Calculations on a film with its surfaces parallel to the (100) planes of Sr₂IrO₃ (thickness: approx. 7 Å, indexing: ordered cell, substitution: Cu for outermost Ir) with HSE06 (remark: doubtful) yield a spin polarization P close to the Fermi level of 14.79 % and a maximum local spin moment of 0.520 μB.
Calculations on an antimony-for-tin substitution (Sb_Sn) in a sheet of ordered Sn₀.₅Ge₀.₅Se₂ (Sb doping level: 25%) with PBEsol yield an average DOS within approximately ±0.4 eV of the Fermi level of 0.230 states/eV per atom.
With LDA, we obtain for the (101) surface of Zr2TiO6 (space group P42/mnm) (8.5 Å film) an IP of 8.0 eV.
Calculations on Mn2Fe4CoNiPd4 (space group Pmm2) with PBEsol+DMFT yield a max. long-lived d moment (PM state) of 3.631 μB and a largest equal-time local magnetic moment of any d shell of 3.772 μB.
Calculations on the (001) surface plane of Hf₃N₄ (hafnium(IV) nitride) (space group C2/m, monoclinic) (10.8 Å thick layer) with r2SCAN yield a calculated lowest direct bandgap of 2.380 eV. Experiment gives bulk Hf3N4 (I-43d) a band gap of 1.8 eV (at an unstated temperature, by x-ray absorption and emission).
Calculations on the Ti₄AlSnC₂ (11-20) surface (space group P-6m2, hexagonal) (4.6 Å thick layer) with HSE06 yield an average DOS within approximately ±0.2 eV of the Fermi level of 0.526 states/eV per atom.
Calculations on the ordered K₀.₂Na₀.₈I (100) surface (space group Immm, orthorhombic) (9.2 Å thick layer) with HSE06 yield an IP of 6.3 eV.
Calculations on the Bi₃SbS₆ (100) surface (space group Cmc2₁, orthorhombic) (10.9 Å thick layer) with sX-LDA (remark: doubtful: the cells may differ in a second way, such as a distortion that only some of them made, so their differences needn't come from the stated change) yield a calculated bandgap of 2.0 eV.
With PBEsol, we obtain for a cobalt-for-iron substitution (Co_Fe) in α-iron disilicide (Co doping level: 12.5%) an a-axis lattice constant of 2.677 Å, a lattice constant c of 5.109 Å, an avg. dopant–NN distance (8 neighbors) of 2.357 Å and a ΔV/V (per-atom volumes) of 0.063 %.
With r2SCAN+rVV10, we obtain for Pt substituting for Pd in La2PdGe2 (space group C2/m) (1 in 6) an average DOS within approximately ±0.4 eV of the Fermi level of 0.539 states/eV per atom.
With r2SCAN+D3(BJ)-ATM, we obtain for a silver-for-rhodium substitution (Ag_Rh) in RhPdCuIn (space group F-43m, cubic) (1 in every 8 substituted) an average DOS within approximately ±0.4 eV of the Fermi level of 0.292 states/eV per atom.
With LDA, we obtain for LaRhIn (space group P31m, trigonal) an average DOS within approximately ±0.4 eV of the Fermi level of 0.746 states/eV per atom.
Calculations on a palladium-for-platinum substitution (Pd_Pt) in BaPtSnGe₂ (space group I4mm, tetragonal) (1 in every 5 substituted) with r2SCAN yield an a-axis lattice constant of 4.730 Å, a lattice constant c of 10.52 Å, an avg. dopant–NN distance (5 neighbors) of 2.601 Å and a ΔV/V (per-atom volumes) of 0.158 %.
With SevenNet-l3i5 (machine-learned potential), we obtain for a neutral W-on-Ta antisite (site 1 of 3) in Ta3NbW2Ru2 (space group Pmm2) (32-atom cell, from the pure elements) a formation energy of 0.6 eV.
With HISS, we obtain for a neutral selenium vacancy (V_Se) in a sheet of HfSeHBr (36 atoms/cell) (remark: doubtful) an E_vac − E_CBM of 3.9 eV.
With r2SCAN+D3(BJ), we obtain for Zr₂PS₂ (space group R-3m, rhombohedral) an average DOS within approximately ±0.2 eV of the Fermi level of 0.377 states/eV per atom.
Calculations on AuSn₃Sb (space group P2₁/c, monoclinic) with PBEsol+D3(BJ) yield a calculated bandgap of 0.0 eV.
Calculations on HfTi3Cr2Si4 (space group Amm2) with HSE06 (remark: doubtful: the cell and its end members may not have kept one structure) yield a ΔH_mix relative to Hf₂CrSi₂ (P4/mbm) and Ti₂CrSi₂ (P4/mbm) of 13.90 meV/atom.
Calculations on the (111) surface of Cu3Si (space group Pm-3m) (10.4 Å film) with PBEsol yield an average DOS within approximately ±0.2 eV of the Fermi level of 0.367 states/eV per atom.
With OFR2, we obtain for the (11-20) surface of CuGePSe (space group R3m) (17.3 Å film) an electron work function of 4.7 eV.
Calculations on Nb8Pt (space group Fmmm) with PBEsol yield a V/N of 17 Å³ per atom.
With r2SCAN, we obtain for a lanthanum-for-barium substitution (La_Ba) (6-fold site) in Ba₃Cr₂O₈ (barium chromate(V)) (space group R-3m, rhombohedral) (1 in every 6 substituted) a spin polarization P close to the Fermi level of 99.97 %, a total spin moment per cell of 5 μB and a maximum local spin moment of 1.247 μB.
With PBEsol, we obtain for a gallium-for-manganese substitution (Ga_Mn) in KMnF₃ (potassium manganese fluoride) (space group I4/mcm, tetragonal) (1 in every 8 substituted) a total spin moment per cell of 4 μB and a maximum local spin moment of 4.269 μB.
Calculations on the (010) surface of MgRuIn2 (space group Cmcm) (10.5 Å film) with HSE06 yield an electron work function of 3.0 eV.